Calculated properties

## LuCuTe2 (P3m1)
r2SCANh results
calculated least direct gap: 2.32 eV
calculated band gap with spin-orbit coupling: 1.17 eV
density: 7.46 g/cm³
energy above competing phases: 29 meV/atom

## tetragonal Mg3CdTe4 (P-4m2)
r2SCAN+rVV10 results
density: 4.29 g/cm³
energy above competing phases: 2 meV/atom
cohesive energy: 3.00 eV/atom

## Sr3(BO3)P (P63/mmc)
HSE06 results
calculated band gap: 2.9 eV

## monoclinic LiCdInSe3 (Cm)
r2SCAN+rVV10 results
binding energy of a hydrogen-like donor: 32.0 meV
orbital radius of a hydrogen-like donor: 25.1 Å
static permittivity that screens a point charge: 9.0

## cubic Pa3Si (Pm-3m)
r2SCAN results
energy of the cheapest swap of two unlike atoms: 1.04 eV

## monoclinic Ni5Pt7 (C2/m), He_i
r2SCAN results
binding energy of one added He atom: -3.54 eV
volume that one added He atom takes up: 8.8 Å³
change of the cell's net moment with one He atom added: 0.87 μB

## hexagonal LaMgCu2 (P63/mmc)
r2SCAN results
density: 5.79 g/cm³
energy above competing phases: 30 meV/atom
cohesive energy: 3.51 eV/atom
states at Fermi level: 0.74 per eV per atom

## tetragonal V3B2 (P4/mbm), spin polarisation off
r2SCAN results
formation energy: -0.8 eV per atom
experimental value: V3B2 (P4/mbm): formation enthalpy -303.76 kJ/mol (298 K)

## hexagonal Ce3Al
r2SCAN results
remark: the magnetic order is undecided
magnetic moment: 0.0 μB per atom

## IrB2 (Pmmn), dilute Pd solute
r2SCAN results
heat of solution of Pd on Ir's site: 0.93 eV
heat of solution of Pd on Ir's site at saturation: 1.34 eV
change of volume by one atom of Pd on Ir's site: 0.6 Å³

## Ti2Mn3Ge (R-3m)
r2SCAN results
volume: 14 Å³ per atom

## Ga2IrO6 (Pnnm)
r2SCAN results
formation energy: -1.4 eV per atom

## monoclinic Ca2InAsN4 (P21)
HSE06 results
formation energy: -0.4 eV per atom

## monoclinic NdBiO4 (C2/c)
r2SCAN results
remark: 4f moments left out
magnetic moment: 0.0 μB per atom

## monoclinic zinc molybdenum oxide (ZnMoO4) (C2/m), (110) face
r2SCAN results
ionization energy: 7.4 eV

## monoclinic HfSe2I2 (C2/m)
HSE06 results
volume: 38 Å³ per atom

## ScNbP (Pnma), interstitial Be
r2SCAN results
binding energy of one added Be atom: -2.13 eV
volume that one added Be atom takes up: 11.1 Å³
change of the cell's net moment with one Be atom added: 0.00 μB

## cubic Tm3Cu3Bi4 (I-43d)
r2SCAN results
density: 11.18 g/cm³
energy above competing phases: 75 meV/atom

## hexagonal NaSnP (P63mc)
HSE06+D3 results
volume: 24 Å³ per atom

## orthorhombic Sc4Sb3S(201) (Cmmm)
r2SCAN+rVV10 results
work function: 3.9 eV

## trigonal Mg2Ga2Te2S3 (P-3m1)
r2SCAN+rVV10 results
formation energy: -1.0 eV per atom

## rhombohedral YTe7S16 (R-3m)
HSE06+D3 results
formation energy: -0.1 eV per atom

## trigonal Pt2Al3 (P-3m1)
r2SCAN results
formation energy: -1.1 eV per atom
experimental value: formation enthalpy -475 kJ/mol (quoted from the de Boer and Pretorius compilations)

## high-temperature barium metagermanate
HSE06 results
calculated least direct gap: 5.58 eV
calculated band gap with spin-orbit coupling: 5.49 eV
density: 4.98 g/cm³
energy above competing phases: 24 meV/atom
experimental value: BaGeO3 (hexagonal): density 4.73 g/cm³